Computed values

When a neutral Ga vacancy (site 1 of 3) in Ga5Al2As7 in Imm2 (28-atom cell) is calculated with r2SCAN+rVV10 (remark: doubtful: the moment doesn't fit the electron count, so bands are partly filled on this k-mesh), the computed widest gap in the density of states around EF is 0.852 eV and the computed energy gap between occupied and unoccupied states is 0.000 eV.
We ran DFT (r2SCAN) on a Rh-on-Si substitution (Rh_Si) in Si2CN4 in Aea2 (12.5% Rh) and found that its computed widest gap in the density of states around EF is 1.772 eV and its computed energy gap between occupied and unoccupied states is 0.445 eV.
When TiO2 (P42/mnm) is measured, the band gap is 3.0 eV (rutile, direct). We ran hybrid DFT (HSE06) on rutile TiO2 in P42/mnm and found that its computed widest gap in the density of states around EF is 3.439 eV and its computed energy gap between occupied and unoccupied states is 3.439 eV.
We ran r2SCAN+D3(BJ)-ATM on a Sc-on-In substitution (Sc_In) (site 1 of 2) in In2GaAl5N8 in Cm (1 in 4) and found that its computed widest gap in the density of states around EF is 2.818 eV and its computed energy gap between occupied and unoccupied states is 2.818 eV.
When Na2CdTiO4 in I-4 is calculated with EV93, the computed widest gap in the density of states around EF is 3.389 eV and the computed energy gap between occupied and unoccupied states is 3.389 eV.
When a neutral Hf vacancy (V_Hf) (site 1 of 4) in Hf4SSe3Te4 in Pm (24-atom cell) is calculated with PBE0+SOC, the computed widest gap in the density of states around EF is 0.704 eV and the computed energy gap between occupied and unoccupied states is 0.704 eV.
We ran r2SCANh on Ba4PbSn3O12 in Im-3m (remark: doubtful) and found that its computed widest gap in the density of states around EF is 1.466 eV.
In experiments on undoped TlSbSe2 (monoclinic, P21), the band gap is 0.82 eV (single crystal). When a neutral Sb-on-Se antisite (Sb_Se) (site 1 of 4) in TlSbSe2 in P1 (32-atom cell) is calculated with DFT (r2SCAN), the computed widest gap in the density of states around EF is 0.452 eV and the computed energy gap between occupied and unoccupied states is 0.000 eV.
In the lab, Si0.5Ge0.5 (alloy, amorphous) shows an optical gap of 1.43 eV (film, hydrogenated a-Si,Ge:H, about 50 at.% Ge, magnetron sputtered, Tauc plot). We ran hybrid DFT (HSE06) on an As-on-Ge substitution (As_Ge) (next to 3 Ge and 1 Si) in SiGe in Cmc21 (1 in 18) and found that its computed widest gap in the density of states around EF is 0.660 eV and its computed energy gap between occupied and unoccupied states is 0.000 eV.
When neutral O at an interstitial site (O_i) in Cd2Zn5S5Se2 in R3m (42-atom cell) is calculated with DFT (LDA), the computed widest gap in the density of states around EF is 1.063 eV and the computed energy gap between occupied and unoccupied states is 1.063 eV.
We ran DFT (PBEsol) on neutral Ar at an interstitial site (Ar_i) in Na2ZrF6 in P-31m (27-atom cell) and found that its computed widest gap in the density of states around EF is 6.588 eV and its computed energy gap between occupied and unoccupied states is 6.588 eV.
When a Te-on-Br substitution (Te_Br) (3-fold site) in Li2CaBr4 in C2/m (1 in 20) is calculated with r2SCAN0 (remark: doubtful), the computed widest gap in the density of states around EF is 2.804 eV.
We ran TPSS on an Al-on-Si substitution (Al_Si) in a sheet of SiTe2 (1 in 8) and found that its computed widest gap in the density of states around EF is 1.442 eV and its computed energy gap between occupied and unoccupied states is 0.000 eV.
When a neutral Pb vacancy (V_Pb) in PbN2S2 in P212121 (40-atom cell) is calculated with DFT (LDA), the computed widest gap in the density of states around EF is 0.924 eV and the computed energy gap between occupied and unoccupied states is 0.061 eV.
When In substituting for Ti in ZnTiN2 in Pna21 (1 in 8) is calculated with hybrid DFT (HSE06), the computed widest gap in the density of states around EF is 3.379 eV, the computed energy gap between occupied and unoccupied states is 0.000 eV, the cell spin magnetic moment is 1 μ_B and the highest spin moment of any atom is 0.214 μ_B.
We ran hybrid DFT (HSE06) on Cd2SnGeP4 in I-4 and found that its computed widest gap in the density of states around EF is 1.430 eV and its computed energy gap between occupied and unoccupied states is 1.430 eV.
When Br substituting for Se (site 2 of 2) in W2SSe2Te in P3m1 (1 in 8) is calculated with HSE06+D3(BJ), the computed widest gap in the density of states around EF is 0.484 eV and the computed energy gap between occupied and unoccupied states is 0.000 eV.
We ran r2SCAN+D3(BJ) on Sc6AlN7 in R-3m and found that its computed widest gap in the density of states around EF is 0.431 eV and its computed energy gap between occupied and unoccupied states is 0.431 eV.
We ran AK13 on an As-on-Si substitution (As_Si) in Ag2ZnSiO4 in Pc (1 in 4) and found that its computed widest gap in the density of states around EF is 1.522 eV and its computed energy gap between occupied and unoccupied states is 0.000 eV.
We ran PBE0 on Rb substituting for K in Cs5KBi2 in P-6m2 (1 in 4) and found that its computed widest gap in the density of states around EF is 0.867 eV and its computed energy gap between occupied and unoccupied states is 0.867 eV.
When InGaSe2 in Pmm2 is calculated with HSE06+D3(BJ), the computed widest gap in the density of states around EF is 1.416 eV and the computed energy gap between occupied and unoccupied states is 1.416 eV.
When neutral interstitial N (N_i) in YWN3 in Pmc21 (30-atom cell) is calculated with DSH, the computed widest gap in the density of states around EF is 1.988 eV, the computed energy gap between occupied and unoccupied states is 1.988 eV, the cell spin magnetic moment is 1 μ_B and the highest spin moment of any atom is 0.276 μ_B.
We ran hybrid DFT (HSE06) on a neutral P vacancy in Na2AgPO4 in I-42m (32-atom cell) and found that its computed widest gap in the density of states around EF is 1.303 eV, its computed energy gap between occupied and unoccupied states is 1.079 eV, its cell spin magnetic moment is 1 μ_B and its highest spin moment of any atom is 0.412 μ_B.
When a neutral Ag vacancy (V_Ag) in K3Ag3Sb2 in R-3m (32-atom cell) is calculated with r2SCAN+rVV10, the computed widest gap in the density of states around EF is 0.627 eV and the computed energy gap between occupied and unoccupied states is 0.000 eV.
When Ge3Si5 in P-4m2 is calculated with DFT (PBEsol), the computed widest gap in the density of states around EF is 0.387 eV and the computed energy gap between occupied and unoccupied states is 0.387 eV.
We ran hybrid DFT (HSE06) on neutral interstitial S (S_i) in Cd3Hg3S5Se in P1 (36-atom cell) and found that its computed widest gap in the density of states around EF is 1.281 eV and its computed energy gap between occupied and unoccupied states is 1.281 eV.
We ran hybrid DFT (HSE06) on a neutral Mg vacancy (V_Mg) in MgIn2HfO6 in R3 (40-atom cell) and found that its computed widest gap in the density of states around EF is 2.869 eV, its computed energy gap between occupied and unoccupied states is 0.346 eV, its cell spin magnetic moment is 2 μ_B and its highest spin moment of any atom is 0.354 μ_B.
When Cl substituting for Se (site 2 of 2) in Ba5SSe4 in Immm (1 in 20) is calculated with hybrid DFT (HSE06), the computed widest gap in the density of states around EF is 2.838 eV and the computed energy gap between occupied and unoccupied states is 0.000 eV.
When undoped AgAlO2 (Pna21) is measured, the band gap is 2.83 eV. When a Se-on-Al substitution (Se_Al) in beta-AgAlO2 (1 in 8) is calculated with hybrid DFT (HSE06), the computed widest gap in the density of states around EF is 2.029 eV and the computed energy gap between occupied and unoccupied states is 0.000 eV.
As measured, YBiO3 (defective fluorite-type cubic, Fm-3m) has a smallest direct gap of 3.6 eV (film, spectroscopic ellipsometry and optical transmission). When YBiO3 in C2/c is calculated with DFT (PBEsol), the computed widest gap in the density of states around EF is 2.990 eV and the computed energy gap between occupied and unoccupied states is 2.990 eV.
As measured, undoped GeO2 (rutile, P42/mnm) has a band gap of 4.6 eV (single crystal, spectroscopic ellipsometry). We ran hybrid DFT (HSE06) on H substituting for O in α-cristobalite GeO2 in P41212 (1 in 16) and found that its computed widest gap in the density of states around EF is 2.287 eV, its computed energy gap between occupied and unoccupied states is 2.245 eV, its cell spin magnetic moment is 1 μ_B and its highest spin moment of any atom is 0.144 μ_B.
We ran B1WC on a neutral Rb vacancy (V_Rb) (site 1 of 3) in CsRb3Cd2Sn2 in Pm (32-atom cell) (remark: doubtful: the k-mesh, or the interpolation on it, may be too coarse) and found that its computed widest gap in the density of states around EF is 0.311 eV.